With PET-MAD-S 1.6+D3(BJ) (machine-learned potential), we obtain for a sheet of InGaSe2 (two layers, turned 180°, Se over In) a binding energy per unit area between the two layers of 0.287 J/m².
With DFT (PBE), we obtain for Na2Sb2S3Te (space group Cm) (remark: doubtful) a directionally averaged hole effective mass (harmonic mean) of 0.667 mₑ.
With DFT-LDA, we obtain for Ta2Nb2Si3Ge (space group Pm) (remark: doubtful: it includes the strain energy of another functional's geometry) a formation energy per atom of -0.34 eV/atom.
Calculations on Si3CSn2 (space group Cm) with DFT (PBEsol) yield a computed E_g of 0.00 eV.
Calculations on H2CaCdO2Cl2 (space group P3m1) (superlattice with 3/3 periodicity) with r2SCAN meta-GGA yield a mass density of 3.453 g/cm3, a mean NN distance of 1.730 Å, a length of lattice vector a of 3.781 Å, a c-axis lattice parameter of 30.01 Å, a mean nearest-neighbour (NN) distance of cadmium for a coordination number of 3 of 2.295 Å and a mean nearest-neighbour (NN) distance of calcium for a coordination number of 3 of 2.309 Å.
Calculations on CoPtNi (space group P3m1) with DFT-LDA (remark: doubtful: it includes the strain energy of another functional's geometry) yield a formation energy per atom of 0.05 eV/atom.
With r2SCAN meta-GGA, we obtain for CaCl2 (space group Fm-3m) an average volume per atom of 25.1 Å^3/atom. When CaCl2 (Pnnm) is measured, the volume is 28.09 Å³/atom (diffraction).
Calculations on MgZnPI (space group Pm) (superlattice with 1/1 periodicity) with PBE0@PBE yield a computed E_g of 2.35 eV.
Calculations on an ultrathin sheet of WSeTe (untwisted bilayer, Te facing a hollow of the other layer) with PBE+D3(BJ) (remark: doubtful) yield a VBM depth below vacuum of 5.27 eV.
Calculations on an ultrathin sheet of HfSTe (parallel bilayer, Te-on-Hf stacking) with DFT (PBE) (remark: doubtful) yield a work function of 4.92 eV.
Calculations on MoWGe2Si2 (space group Aem2) (superlattice with 2/2 periodicity) with DFT (PBEsol) yield a mean nearest-neighbour (NN) distance of tungsten for a coordination number of 10 of 2.657 Å.
Calculations on wurtzite GaSb with r2SCAN meta-GGA yield a formation energy per atom of -0.22 eV/atom. When GaSb (F-43m) is measured, the formation enthalpy is -41.9 kJ/mol, or -0.217 eV per atom.